First-principles data

| Crystal | Space group | System | Functional | Remark | Result | experiment |
|---|---|---|---|---|---|---|
| RbCdSb (rubidium cadmium antimonide) | P4/nmm | biaxial ε∥ = -1.2%, (001) plane | LDA | without LO-TO splitting | top zone-centre optical mode 154 cm⁻¹ | - |
| L10 NiPt | - | - | WC | - | magnetization M 0.49 μ_B/atom | Ni0.5Pt0.5 (alloy, Fm-3m): saturation moment per atom = 0.22 μB (average moment per atom) |
| Ge1 Se1 Te1 Zn1 | P-6m2 | - | r2SCAN+rVV10 | doubtful | density of states within about 0.2 eV of the Fermi energy 0.115 states/eV per atom | - |
| C1 Si7 Sn2 | P1 | - | PBEsol | doubtful: it relaxed to a cell whose proportions differ from the given one's by over 8% | mean atomic volume 19.9 Å³ per atom | - |